Calculated properties

Calculations on Ru2Ni2CuAl5 (space group P2/m) (+1.2% uniaxial strain along [001]) with PET-OMat-S (machine-learned potential) yield a volume per atom of 13 Å³ per atom.
Calculations on BiCoTi (space group F-43m) with PBEsol yield a lowest optical phonon frequency at Γ (imaginary shown as negative) of 206.9 cm⁻¹, an average electronic part of the relative permittivity of 22.16, a n_avg (long-wavelength limit, mean over directions) of 4.708 and a ne − no of 0.000.
With PBE, we obtain for V2OsB2 (space group P4/mnc) a maximum local spin moment of 0.000 Bohr magnetons.
With PBEsol, we obtain for Zr2Ga3Al3 (space group I-4m2) (+1.6% biaxial strain in the (001) plane) a volume per atom of 17 Å³ per atom.
Calculations on In4SSe3 (space group P3m1) with PBE+D3(BJ) yield an electron effective mass m* of 0.08 m_0.
With PBE, we obtain for cupric selenide (CuSe) (space group F-43m) a density of states within about 0.2 eV of the Fermi energy of 0.846 states/eV per atom and an average vF of 5.081 10⁵ m/s.
With MACE-MPA-0 (machine-learned potential), we obtain for C14 Mn2Ta (-2% (10-10) biaxial strain) a total energy per atom referenced to zero strain of 9.197 meV atom⁻¹ and a mean in-plane stress σ∥ (positive = tensile) of -5.880 GPa.
With SCAN, we obtain for PbAl2SnO6 (space group R3) (remark: doubtful: it includes the strain energy of another functional's geometry) a formation energy per atom of -2.3 eV/atom.
Calculations on Co3Pd (space group Imm2) (-3% axial strain in the [100] direction) with MEAM (force field) yield a total energy per atom referenced to zero strain of 11.20 meV atom⁻¹ and a uniaxial stress (tension positive) of -9.986 GPa.
Calculations on BInN2 (space group Cm) with PBE yield an electron effective mass m* of 0.18 m_0.
Calculations on dicesium oxide (Cs2O) (space group R-3m) (-2% (0001) biaxial strain) with PBE (remark: doubtful) yield an average electronic part of the relative permittivity of 4.689.
With PBE, we obtain for AuNi (space group P4/mmm) (NM calculation) a length of lattice vector a of 3.062 Å, a unit-cell edge length c of 3.059 Å, a D_calc of 14.81 g/cc and an average nearest-neighbor distance of 2.651 Å.
With rev-vdW-DF2, we obtain for rhombohedral antimony(III) iodide (space group R-3) (remark: doubtful) an electron effective mass m* of 0.48 m_0.
Calculations on zirconium(IV) oxide (ZrO2) (space group P4_2/nmc) (-0.75% (110) biaxial strain) with PBE yield a volume per atom of 11 Å³ per atom. Experiment gives unstrained ZrO2 (P42/nmc) a volume of 11.16 Å³/atom (diffraction).
With PBE, we obtain for In6PAs2Sb3 (space group Cm) (+0.5% biaxial strain in the (100) plane) a density of states within about 0.4 eV of the Fermi energy of 0.435 states/eV per atom, a total energy per atom referenced to zero strain of 0.060 meV atom⁻¹ and a mean in-plane stress σ∥ (positive = tensile) of 0.358 GPa.
Calculations on FeMoPPb (space group Pm) with PET-OMat-S (machine-learned potential) (remark: without LO-TO splitting) yield a top zone-centre optical mode of 395 cm⁻¹.
Calculations on MoO10V2W (space group P-4) with PBEsol yield a formation energy per atom of -2.2 eV/atom.
With PBEsol, we obtain for a sheet of HfSSe3Sn (biaxially strained in plane by +3%) (remark: doubtful) a first-shell Sn bond distance (max.) of 3.219 Å.
With PBE+U, we obtain for CoF9K3Mn2 (space group P-1) a magnetic moment of 0.0 Bohr magnetons per atom.
Calculations on KMo3S3 (space group P6_3/m) with PBEsol yield a length of lattice vector a of 8.723 Å, a unit-cell edge length c of 4.396 Å, a D_calc of 4.851 g/cc, an average nearest-neighbor distance of 2.589 Å, a distance from sulfur to the closest atom in its first coordination shell of 2.460 Å and a first-shell S bond distance (max.) of 2.563 Å. As measured, it has a = 8.82, c = 4.44 Å.
Calculations on Ag2TaNbO6 (space group R3) with RPBE (remark: doubtful) yield a directional harmonic mean hole mass ⟨1/mh*⟩⁻¹ of 2.057 m_0.
With PBE, we obtain for AgC12Li (space group P6/mmm) (with the lattice vectors of LiZnC12) a density of states within about 0.4 eV of the Fermi energy of 0.184 states/eV per atom.
Calculations on Ba3O9Ti2Zr (space group P4/mmm) (+1.5% [110]/[001] shear strain) with optB88-vdW yield an electron effective mass m* of 0.66 m_0.
Calculations on Mo4SSe7 (space group Pm) (-2% axial strain in the [100] direction) with rVV10 (remark: doubtful) yield an electron effective mass m* of 0.58 m_0.
With SevenNet-0 (machine-learned potential), we obtain for NaPt3Al (space group P6/mmm) a lowest optical phonon frequency at Γ (imaginary shown as negative) of 50.19 cm⁻¹.
With LDA, we obtain for Al3PAsSb (space group P3m1) a vt (polycrystal) of 3.313 km s⁻¹ and a Debye temperature from elastic wave velocities of 383.3 K.
With B3LYP, we obtain for α-germanium(II) sulfide a calculated bandgap energy of 2.3 eV. As measured, it has a band gap of 1.6 eV.
With PBEsol, we obtain for AuRbSe (space group Cmcm) (remark: doubtful: it includes the strain energy of another functional's geometry) a formation energy per atom of -0.7 eV/atom.
Calculations on HgZn3S4 (space group P3m1) (+1.5% biaxial strain in the (0001) plane, other dimensions held) with LDA yield a directional harmonic mean hole mass ⟨1/mh*⟩⁻¹ of 0.341 m_0.
With PBEsol, we obtain for GaNbO7Sr3 (space group I4mm) (+2% equibiaxial strain in (001), other strain components zero) an average nearest-neighbor distance of 2.103 Å, a distance from gallium to the closest atom in its first coordination shell of 1.933 Å and a first-shell Ga bond distance (max.) of 2.013 Å.
With SevenNet-0 (machine-learned potential), we obtain for Zn2InAl3O8 (space group Cm) (-4.5% biaxial strain in the (010) plane) a volume per atom of 10 Å³ per atom.
Calculations on In (space group Im-3m) with r²SCAN yield a volume per atom of 27 Å³ per atom. In experiments on In (I4/mmm), the volume is 25.49 Å³/atom (diffraction).